Computed values

When GeTaP2Cl in Ima2 is calculated with PET-OMAD-S (machine-learned potential) (remark: without LO-TO splitting), the ω$_{max}$(Γ) is 481 cm⁻¹. We ran PBEsol on tetragonal ordered Zr$_{0.5}$Ti$_{0.5}$CoBi in P$\bar{4}$m2 (keeping the ZrTiCo$_2$Sb$_2$ lattice) (remark: without LO-TO splitting) and found that its ω$_{max}$(Γ) is 276 cm⁻¹. In experiments on Mg (hcp, P63/mmc) at ambient pressure, the highest zone-centre phonon is 7.23 THz (290 K, Γ3+ mode, from force-constant fit to measured phonon data). When hcp Mg in P6$_3$/mmc (P = 2 GPa) is calculated with MEAM (force field) (remark: without LO-TO splitting), the ω$_{max}$(Γ) is 271 cm⁻¹. When rock-salt ScS in Fm-3m is calculated with LDA (remark: without LO-TO splitting), the ω$_{max}$(Γ) is 338 cm⁻¹. When a 2D sheet of MoSe$_2$ (in-plane uniaxial ε = +0.5%, ⊥ shortest lattice translation) is calculated with GFN1-xTB (tight binding) (remark: without LO-TO splitting), the ω$_{max}$(Γ) is 302 cm⁻¹. We ran PBE on AuAgZn2 in Fm-3m (+0.8% biaxial strain in the (001) plane) (remark: without LO-TO splitting) and found that its ω$_{max}$(Γ) is 159 cm⁻¹. When RbAgBr2 in P-3m1 is calculated with PBEsol (remark: without LO-TO splitting), the ω$_{max}$(Γ) is 122 cm⁻¹. We ran SevenNet-l3i5+D3(BJ) (machine-learned potential) on hexagonal ordered In$_{0.5}$Ga$_{0.5}$S in P$\bar{6}$m2 (remark: without LO-TO splitting) and found that its ω$_{max}$(Γ) is 307 cm⁻¹. When HgTe (zinc blende, F-43m) is measured, the highest zone-centre phonon is 116 cm⁻¹ (film, 1.5 K, resonant Raman scattering). When cinnabar HgTe in P3$_1$21 (P = 3 GPa) is calculated with PBEsol (remark: without LO-TO splitting), the ω$_{max}$(Γ) is 166 cm⁻¹. When B2 RuAl is calculated with PBE (remark: without LO-TO splitting), the ω$_{max}$(Γ) is 309 cm⁻¹. We ran rigid-ion Morse (force field) on monoclinic ordered Sn$_{0.25}$Ge$_{0.5}$Si$_{0.25}$O$_2$ in Pm (remark: without LO-TO splitting) and found that its ω$_{max}$(Γ) is 957 cm⁻¹. We ran non-SCC DFTB+LJ (tight binding) on a sheet of MoS2 (+4% biaxial strain in its plane) (remark: without LO-TO splitting) and found that its ω$_{max}$(Γ) is 686 cm⁻¹.